Calculated properties

Within DFT-PBEsol, AlCeGe (space group I41md) (uniaxial [100] strain of +3%) is found to have a c-axis lattice parameter of 14.63 angstrom, a mass per unit volume of 6.077 g/cm³, a mean nearest-neighbor separation of 2.689 angstrom, a shortest Al–neighbor distance in the first coordination shell of 2.432 angstrom, a d_max from Al to its first coordination shell of 2.457 angstrom and a strain averaged over the two transverse directions of -0.894 %. As measured, unstrained AlCeGe (I41md) has a = 4.285, c = 14.702 Å (powder X-ray diffraction). La2FeAlO6 (space group R-3) (+1.2% uniaxial strain along [1-100]) was studied in DFT-PBEsol (remark: doubtful: the cells may be in different spin or electronic states, so their differences needn't come from the stated change), where its c-axis lattice parameter equals 13.23 angstrom, its mass per unit volume equals 6.619 g/cm³, its mean nearest-neighbor separation equals 2.012 angstrom, its shortest O–neighbor distance in the first coordination shell equals 1.898 angstrom, its d_max from O to its first coordination shell equals 2.019 angstrom and its strain averaged over the two transverse directions equals 1.381 %. Zr2CN (space group P4/mmm) (biaxially strained by -1.5% in the (100) plane) was studied in DFT-PBEsol, where its c-axis lattice parameter equals 4.543 angstrom, its mass per unit volume equals 7.213 g/cm³, its mean nearest-neighbor separation equals 2.272 angstrom, its shortest C–neighbor distance in the first coordination shell equals 2.272 angstrom, its d_max from C to its first coordination shell equals 2.299 angstrom and its strain perpendicular to the (100) plane equals 0.896 %. Within DFT-r2SCAN, Ga3Pd2La (space group P6/mmm) (biaxially strained by +2.4% in the (10-10) plane) is found to have a c-axis lattice parameter of 4.408 angstrom, a mass per unit volume of 8.230 g/cm³, a mean nearest-neighbor separation of 2.755 angstrom, a shortest Pd–neighbor distance in the first coordination shell of 2.687 angstrom, a d_max from Pd to its first coordination shell of 2.718 angstrom and a strain perpendicular to the (10-10) plane of -1.857 %. When unstrained Ga3Pd2La (P6/mmm) is measured, a = 5.444, c = 4.276 Å (diffraction).